Simulation summary

TiSeS4 [P2/m] was studied in HSE06+D3, where its calculated lowest direct bandgap equals 1.091 eV and its median of the energy distribution of optical transitions equals 3.388 eV.
monoclinic Pb2HgO2Cl2 [C2/m] was studied in r2SCAN, where its E_form equals -1.2 eV per atom.
Within r2SCAN, Sc2Cu6Ge [C2/m] is found to have a distance from scandium to the closest atom in its first coordination shell of 2.741 Å and a longest center-to-vertex distance in the Sc coordination polyhedron of 3.432 Å.
YScRh2Te2 [P-4m2] was studied in PET-OMat-S (machine-learned potential), where its elastic modulus C44 equals 53.84 GPa, its Poisson's ratio νH in the Hill approximation equals 0.269, its aggregate compressional wave velocity VP equals 4.731 km/s, its transverse elastic wave velocity in the polycrystal equals 2.658 km/s and its Debye temperature from elastic wave velocities equals 314.2 K.
Within PET-OMat-S (machine-learned potential), hexagonal Ti2HfC [P63/mmc] is found to have a volume per atom of 15 Å^3/atom.
Lu2CoCuO6 [R-3] was studied in r2SCAN, where its net magnetization equals 0.2 Bohr magnetons per atom.
tetragonal Cu4Ge [P4/nbm] was studied in r2SCAN+SOC, where its volume per atom equals 13 Å^3/atom.
SrAg2Sn2 [Pmmn] was studied in HSE06, where its volume per atom equals 26 Å^3/atom. Experiment gives SrAg2Sn2 (I4/mmm) a volume of 25.58 Å³/atom (diffraction).
monoclinic CsY5S8 [C2/m] ((001) biaxial strain, ε = -2.4%) was studied in PBEsol, where its volume per atom equals 26 Å^3/atom.
monoclinic Ca5S4Se [C2/m] was studied in r2SCAN, where its volume per atom equals 24 Å^3/atom.
Within EV93, MnFe3Ni8 [Fmmm] (+4.5% shear strain between [001] and [010]) is found to have a calculated band gap of 0.0 eV.
trigonal Nb3TiC2Sn2 [P3m1] was studied in PBEsol, where its frequency of the lowest Γ-point optical mode (negative values denote imaginary frequencies) equals 74.80 cm^-1.
Within PET-MAD-S 1.6 (machine-learned potential), monoclinic SrYLuF8 [C2/c] is found to have a bulk modulus B0 of 92 GPa.
Within HSE06, Cs4Te3Se [Pm] is found to have a calculated lowest direct bandgap of 1.949 eV and a median of the energy distribution of optical transitions of 5.808 eV.
cubic Cs2InCrCl6 [Fm-3m] was studied in PBEsol (remark: not the ground state), where its electron effective mass m* equals 0.52 m_e.
tetragonal MgLaYAl [P4/nmm] was studied in HSE03, where its calculated band gap equals 0.0 eV.